DFT results

| compound | space group | case | experiment | method | remark | result |
|---|---|---|---|---|---|---|
| LaFClI | R3m | - | - | r2SCAN+D3(BJ) | - | lowest zone-center optical phonon frequency (negative if imaginary) 79.64 cm-1 |
| GdTeCl | P4/nmm | - | - | WC | doubtful: the gap is so narrow that the bands may be inverted | directionally averaged hole effective mass (harmonic mean) 0.297 mₑ |
| CoNiAgIr | Pmm2, No. 25 | +0.5% uniaxial strain along [010] | - | vdW-DF-cx | - | density of states N(E) averaged over approximately EF ± 0.2 eV 1.422 states/eV per atom; ⟨vF⟩ 1.992 10⁵ m/s; spin polarisation in the vicinity of the Fermi level -44.15 %; maximum spin magnetic moment on a single atom 1.631 μB |
| dicobalt silicide | Fm-3m, No. 225 | - | - | DFT (r2SCAN) | without LO-TO splitting | highest-frequency Γ mode without LO–TO splitting 432 cm-1 |
| dicobalt nitride | Pnnm, No. 58 | +0.8% biaxial strain in the (001) plane | - | DFT (PBEsol) | without LO-TO splitting | highest-frequency Γ mode without LO–TO splitting 621 cm-1 |
| cubic BaZrO3 | Pm-3m | +1% uniaxial strain along [001] | unstrained BaZrO3 (cubic perovskite, Pm-3m): smallest direct gap 5.3 eV (Γ-Γ) | optB88-vdW | - | calculated minimum direct energy gap 3.429 eV |
| Al₂Ga₃P₄Sb | R3m, No. 160 | - | - | PBEsol0+SOC | - | calculated band gap 0.93 eV |
| Cu₂SnCl₆ | R-3, No. 148 | - | - | r2SCAN+D3(BJ) | - | electron band mass 0.45 mₑ |
| SrAl2O4 | Fd-3m | - | - | DFT (r2SCAN) | - | lowest zone-center optical phonon frequency (negative if imaginary) 140.8 cm-1 |
| Zr₂Fe | I4/mcm, No. 140 | - | volume 19.01 Å³/atom (diffraction) | MACE-MPA-0 (machine-learned potential) | - | average volume per atom 18.5 A^3/atom |
| LiLuS₂ | I4₁/amd, No. 141 | - | - | DFT (r2SCAN) | - | directionally averaged hole effective mass (harmonic mean) 0.565 mₑ |
| Zn₂SeTe | Pmmn, No. 59 | - | - | PET-OMAD-S (machine-learned potential) | - | lowest zone-center optical phonon frequency (negative if imaginary) -47.07 cm-1 |
| SiBiSe₃ | R-3, No. 148 | - | - | r2SCAN+D3(BJ) | - | lattice parameter along the a axis 6.794 Å; unit-cell edge length c 20.52 Å; calculated density 5.758 g/cm³; mean nearest-neighbour distance 2.423 Å |
| SrNb2Cu2 | I4/mmm | - | - | hybrid DFT (HSE06) | - | E_f 0.41 eV atom⁻¹ |
| potassium niobate | P4mm, No. 99 | -3% uniaxial strain along [001] | - | DD-RSH-CAM | - | calculated minimum direct energy gap 4.805 eV |
| SnCO₂Cl | C2/m, No. 12 | - | - | hybrid DFT (HSE06) | - | calculated minimum direct energy gap 3.521 eV |
| SrAgBi | I4₁md, No. 109 | - | SrAgBi (P63/mmc): volume 29.10 Å³/atom (diffraction) | MACE-MPA-0 (machine-learned potential) | - | average volume per atom 32.1 A^3/atom |
| LaYMo2N6 | Pm | -2.4% uniaxial strain along [001] | - | DFT (r2SCAN) | - | E_strained − E_unstrained 3.162 meV/atom; applied uniaxial stress (σ > 0 for tension) -2.591 GPa |
| Cd₂TaAlB₈ | P6/mmm, No. 191 | - | - | MS0 | - | average volume per atom 10.4 A^3/atom |
| trigonal magnesium antimonide | - | +1.5% uniaxial strain along [0001] | - | hybrid DFT (HSE06) | - | calculated minimum direct energy gap 1.781 eV |
| In₆GaSbAs₆ | R3m, No. 160 | - | - | r2SCAN+D3(BJ)-ATM | doubtful: the gap is so narrow that the bands may be crossed or inverted | calculated minimum direct energy gap 0.052 eV |
| Sr2BN2I | R-3m | - | - | BEEF-vdW | - | C33 67.91 GPa; C44 9.86 GPa; isotropic Poisson ratio (VRH) 0.326; polycrystalline longitudinal elastic wave velocity vl 3.979 km s⁻¹; shear sound speed (polycrystalline) 2.022 km s⁻¹; Debye temperature ΘD from the average sound velocity 232.9 K |
| CsLi₂Br₃ | P-4m2, No. 115 | - | - | LAK | - | average volume per atom 29.8 A^3/atom |
| FrRbK₂OI₂ | I4mm, No. 107 | - | - | DFT (r2SCAN) | without LO-TO splitting | highest-frequency Γ mode without LO–TO splitting 269 cm-1 |
| BaMg₄Ga₂Sn | P4/mmm, No. 123 | - | - | DFT (r2SCAN) | - | density of states N(E) averaged over approximately EF ± 0.2 eV 0.323 states/eV per atom |
| TaWS₂Se₂ | P3m1, No. 156 | +1% biaxial strain in the (0001) plane | - | DFT-LDA | - | density of states N(E) averaged over approximately EF ± 0.2 eV 0.448 states/eV per atom |
| MgZn₃Se₂STe | Cm, No. 8 | - | - | TPSSh | - | calculated minimum direct energy gap 2.012 eV |
| NaLi₂LaP₂ | P-3m1, No. 164 | - | - | hybrid DFT (HSE06) | - | electron band mass 0.43 mₑ |
| Y3Sb2Te | P-3m1 | - | - | PET-OMat-S (machine-learned potential) | - | modulus of rigidity (Hill average) 31.84 GPa; polycrystalline Young's modulus (Hill) 81.15 GPa; C11 101.5 GPa; C12 32.77 GPa; C13 46.66 GPa; C33 84.76 GPa |
| LiZrSe₂ | P-3m1, No. 164 | +1.5% uniaxial strain along [0001] | - | DFT (r2SCAN) | - | calculated band gap 0.00 eV |
| TiNiGe | Pnma | -0.75% biaxial strain in the (001) plane | - | DFT (r2SCAN) | without LO-TO splitting | highest-frequency Γ mode without LO–TO splitting 319 cm-1 |
| InGaSn₂ | P4/mmm, No. 123 | - | - | DFT (r2SCAN) | - | average volume per atom 24.9 A^3/atom |